Computed values

## tetragonal SnPb4SeTe4 (space group I4/mmm)
HSE06 results
theoretical smallest direct gap: 0.794 eV

## triclinic C5H8BrIN2OS (space group P-1)
HSE06+D3(BJ) results
volume: 12.9 Å³ per atom
measured: volume = 13.41 Å³/atom (294 K, diffraction)

## hexagonal tantalum(IV) carbide (TaC) (space group P63/mmc), started as NiAs type
LDA results
density of states within about 0.2 eV of the Fermi level: 0.416 states/eV per atom
mean Fermi velocity: 4.725 10⁵ m/s
energy relative to the rocksalt structure: 379.3 meV/atom

## tetragonal CrMnPd6 (space group P4/mmm)
PBEsol+SOC results
net magnetic moment: 0.83 μB per atom

## Li2FeBr5 (space group Cm)
MACE-MPA-0 (machine-learned potential) results
elastic Debye temperature: 144.5 K

## L21 InMnAu2
TM results
density of states within about 0.2 eV of the Fermi level: 0.400 states/eV per atom
mean Fermi velocity: 8.385 10⁵ m/s
spin polarisation near the Fermi level: -29.89 %
largest spin moment on one atom: 3.920 μB

## monoclinic Ta2MoWSi2C6 (space group Cm), -1.2% biaxial strain in the (001) plane
r2SCAN results
density of states within about 0.4 eV of the Fermi level: 0.384 states/eV per atom
energy relative to the unstrained cell: 4.387 meV/atom
mean in-plane stress, positive in tension: -4.724 GPa

## monoclinic HgZnSSe (space group Cm)
PBEsol results
formation energy: -0.45 eV per atom